First-principles data

a learned potential, at 300 K with vibrations, on a structure that the potential relaxed and DFT didn't predicts that the barium silver phosphide BaAgP [P6$_{3}$/mmc, no. 194] has a volume at 300 K with vibrations by a learned potential of 25.72 Å³ per atom. Measurements on BaAgP (P63/mmc) find a volume of 25.76 Å³/atom (diffraction).
a learned potential, at 300 K with vibrations, on a structure that the potential relaxed and DFT didn't gives indium manganite [P6$_{3}$cm, no. 185] a volume at 300 K with vibrations by a learned potential of 11.54 Å³ per atom.
a learned potential, at 300 K with vibrations, on a structure that the potential relaxed and DFT didn't gives MgGe$_{2}$F$_{6}$ [C2/c, no. 15] a volume at 300 K with vibrations by a learned potential of 19.28 Å³ per atom.
a learned potential, at 300 K with vibrations, on a structure that the potential relaxed and DFT didn't gives ZnFe$_{2}$Te$_{4}$O$_{12}$ [I$\bar{4}$2d, no. 122] a volume at 300 K with vibrations by a learned potential of 16.08 Å³ per atom.
a learned potential, at 300 K with vibrations, on a structure that the potential relaxed and DFT didn't gives NiZnGe [F-43m] a volume at 300 K with vibrations by a learned potential of 14.84 Å³ per atom.